We ran r2SCAN on Li7O2 (space group P-3m1) and found that its volumetric mass density is 1.19 g/cm3, its energy relative to competing phases is 14 meV per atom, its crystal binding energy relative to isolated atoms is 3.17 eV per atom and its total density of states (TDOS) at EF is 0.16 per eV per atom.
When W7Ag26O34 (space group P2) is calculated with HSE06, the E_f is -0.91 eV per atom.
We ran r2SCAN+rVV10 on SnGa2Te (space group R3m) and found that its E_f is -0.12 eV per atom.
We ran r2SCAN+rVV10 on GeRu2O7 (space group P2_1/c) and found that its magnetic moment is 0.00 μB per atom.
When GaTaO4 (space group I41/a) is calculated with r2SCAN, the E_f is -2.66 eV per atom.
When Cs2O8Cl2 (space group Cmmm) is calculated with r2SCAN, the theoretical Eg is 0.49 eV.
We ran HSE06 on Sn3Fe4Ba4Cs2O17 (space group R32) and found that its E_f is -2.05 eV per atom.
When FeO (space group Pnma) is calculated with r2SCAN+U, the maximum local moment m_max is 3.31 μB, the μ0M is 0.00 T and the ferromagnetic stabilization energy relative to the lowest competing magnetic order is -73.8 meV per magnetic atom. Experimentally, FeO (Fm-3m) has an ordered moment of 4.03 μB (for Fe, for the composition Fe₀.₉₉O, at 8 K, by neutron diffraction, on a powder).
When BiMg2LiTe (space group I2_12_12_1) is calculated with r2SCAN+rVV10, the E_f is -0.67 eV per atom.
When Bi4Ni4Hf3 (space group I-42m) is calculated with r2SCAN, the volumetric mass density is 11.53 g/cm3, the energy relative to competing phases is -2 meV per atom and the crystal binding energy relative to isolated atoms is 4.63 eV per atom.
When CuSi2 (space group P-3m1) is calculated with r2SCAN, the magnetic moment is 0.00 μB per atom.
We ran r2SCAN on MnBe3 (space group Pmm2) and found that its theoretical Eg is 0.00 eV.